## Rb2LiDyBr6 (rubidium lithium dysprosium bromide) (P4/mmm)
GGA-PBEsol results
volume: 32.3 Å³ per atom
experiment: Rb2LiDyBr6 (I4/mmm): volume = 32.70 Å³/atom (diffraction)